| Compound | Space group | Case | expt. | Functional | Result |
|---|---|---|---|---|---|
| trigonal dilithium hexafluorozirconate | - | temperature: 300 | - | Boltzmann equation in r2SCAN | mean lattice thermal conductivity in r2SCAN at 300 K 3.6 W/(m K); lattice thermal conductivity in its worst direction at 300 K by the Boltzmann equation in r2SCAN 3.33 W/(m K); ratio of the best direction's lattice thermal conductivity to the worst's at 300 K by the Boltzmann equation in r2SCAN 1.24; mean width of the phonons, as a share of their frequency, in r2SCAN at 300 K 5.0 %; share of the lattice thermal conductivity that is tunnelling between modes at 300 K by the Boltzmann equation in r2SCAN 12 % |
| hexagonal SrAuH | P-6m2, hexagonal | - | - | r2SCAN | density 7.11 g/cm³; energy above competing phases 236 meV/atom; cohesive energy 3.01 eV/atom |
| rhombohedral ThMgH6 | R-3m, rhombohedral | - | - | r2SCAN | formation energy -0.40 eV/atom |
| orthorhombic titanium nitride fluoride (TiNF) | Pbcm, orthorhombic | - | - | HSE06 | theoretical band gap 2.19 eV |
| tetragonal Ba2HfTiN4 | P4mm, tetragonal | - | - | a calculation of effective masses (r2SCAN on HSE06's structure, without spin-orbit coupling) | mean hole mass in r2SCAN 0.77 mₑ; density-of-states mass of the electrons 1.10 mₑ; electron mass in the lightest direction 0.24 mₑ; electrons' distance to the next band at their edge 0.52 eV; density-of-states mass of the holes 3.76 mₑ; hole mass in the lightest direction 0.52 mₑ |
| tetragonal SrSb2SeF | I4/mmm, tetragonal | - | - | r2SCAN | least plasma energy over polarisations 0.09 eV; share of sunlight that a flat surface absorbs 36 %; plasmonic quality −ε1/ε2 at 633 nm 1.71; reflectance at 633 nm 65 %; transmittance of daylight through a film 10 nm thick 77 % |
| trigonal AgSn4Te4I | P3m1, trigonal | - | - | r2SCAN+rVV10 | formation energy -0.26 eV/atom |
| Sr2RhH5 | I4mm | - | - | r2SCAN+rVV10 | theoretical band gap 0.73 eV |
| trigonal Ga2Sb2Te5 | P3m1, trigonal | - | - | r2SCAN+rVV10 | net magnetic moment 0.00 μB/atom |
| Li2MoO4 | C2/c | - | Li2MoO4 (R-3): volume = 13.49 Å³/atom (150 K, diffraction) | r2SCAN+rVV10 | volume 9.8 Å³/atom |
| LiGeBS4 | I-4 | - | - | DD-r2SCANH with spin-orbit coupling | excess of the least direct gap over the band gap by DD-r2SCANH 0.16 eV |
| triclinic TlTaBr5Cl3 | P1, triclinic | - | - | r2SCAN | volume 31.6 Å³/atom |
| orthorhombic Ba3Ga2Si2 | Immm, orthorhombic | - | - | r2SCAN | volume 30.6 Å³/atom |
| CsInF4 | P4/mmm | - | - | HSE06 | theoretical band gap 6.35 eV |
| elpasolite (dipotassium sodium aluminum hexafluoride) | - | - | density = 2.99 g/cm³ (elpasolite, given as specific gravity) | r2SCAN+rVV10 | density 3.10 g/cm³; energy above competing phases -51 meV/atom; cohesive energy 4.72 eV/atom |
| B2S3 | P63/m | - | - | an independent-particle absorption spectrum (r2SCAN+rVV10, shifted to HSE06's gap) | birefringence at 589 nm 0.767; refractive index at 589 nm 2.34; theoretical height of the onset of absorption above the band gap 0.14 eV |
| rhombohedral PtGaO2 | R-3m, rhombohedral | - | - | r2SCAN+rVV10, from the optical spectrum | plasma energy of the free electrons 4.59 eV |
| tetragonal Nb2BeGe2 | P4/mbm, tetragonal | - | - | r2SCAN | density 7.27 g/cm³; energy above competing phases 294 meV/atom; cohesive energy 4.99 eV/atom; states at Fermi level 0.41 per eV per atom |
| tetragonal CdSnSiS4 | I-4, tetragonal | - | - | r2SCAN+rVV10 | density 4.07 g/cm³; energy above competing phases 72 meV/atom; cohesive energy 3.77 eV/atom |
| Ba3RhN3 | P63/m | - | - | r2SCAN+rVV10 | net magnetic moment 0.17 μB/atom |
| tetragonal RaIF | P4/nmm, tetragonal | - | - | r2SCAN | density 6.55 g/cm³; energy above competing phases -70 meV/atom; cohesive energy 4.34 eV/atom |
| monoclinic Sc2AlO3(BO3) | C2/m, monoclinic | - | - | PBEsol | density 3.44 g/cm³ |
| monoclinic Li5SbO5 | C2/m, monoclinic | - | - | r2SCAN+rVV10 | formation energy -1.99 eV/atom |
| hexagonal KZnSb | P63/mmc, hexagonal | - | - | r2SCAN | highest vibration at Γ, without the longitudinal shift 208 cm⁻¹; frequency of the strongest infrared line 208 cm⁻¹; share of the strongest infrared line in the strength of all 74 %; strength of the strongest infrared line 319 km/mol per formula unit; strength per volume of all the infrared lines 4.58 km/mol per Å³ |